Calculated properties

Formula, measured, Method, Remark, DOS within ~0.2 eV of E_F [states/eV per atom], Spin polarization around the Fermi energy [%], Largest local magnetic moment (spin contribution) [μ_B]
cubic RuSrO₃, "RuSrO3 (Pnma): ordered moment 1.4 μB (for Ru, neutron powder diffraction)", SCAN, not the ground state, 0.232, -77.83, 1.426